Calculated properties

At the hybrid DFT (HSE06) level, PbZnF₆ [R-3] shows a calculated energy gap of 4.1 eV.
At the DFT (r2SCAN) level, Zr₃Tc₃BeSi₂ [P-62m] shows an E_f of -0.7 eV atom⁻¹.
At the DFT (r2SCAN) level, Na2ThTi3O9 [P21/c] (remark: without LO-TO splitting) shows a top zone-centre optical mode of 858 cm^-1.
According to optB86b-vdW, zircon-type NbBO₄ has an atomic volume of 9 Å³ per atom. Measurements on NbBO4 (I41/amd) find a volume of 8.81 Å³/atom (diffraction).
At the r²SCAN+rVV10 level, SnBrCl [Pnma] shows a calculated Kane parameter Ep for the transition across the lowest direct bandgap of 0.15 eV.
According to DFT (r2SCAN), rock-salt KF has a calculated smallest direct band-gap energy Eg,dir of 6.91 eV. As measured, KF (Fm-3m) has a band gap of 10.8 eV.
According to r²SCAN+rVV10, UO₂(SeO₃) [P2₁/m] has a net magnetic moment μ of 0.0 μ_B/atom.
At the r²SCAN+U level, Sm₂CoAlO₆ [R-3] shows an atomic volume of 10 Å³ per atom.
At the r²SCAN+rVV10 level, TlThI [P4/nmm] shows a volumetric mass density of 10.15 g/cm³, a cohesion energy of 3.93 eV atom⁻¹ and a D(EF) of 0.492 per eV per atom.
At the r²SCAN+rVV10 level, thenardite (Na₂SO₄) shows a lowest optical phonon frequency at Γ of 85 cm^-1 and a highest optical phonon frequency for q → 0 including the nonanalytic term of 1204 cm^-1.
At the DFT (r2SCAN) level, ZnHfN2 [P3m1] shows an electronic contribution to the dielectric constant from r2SCAN of 7.47.
At the r²SCAN+U level, Ca2CoMnO6 [R-3] shows a volumetric mass density of 4.70 g/cm³ and an energy above the convex hull of competing phases of 84 meV per atom.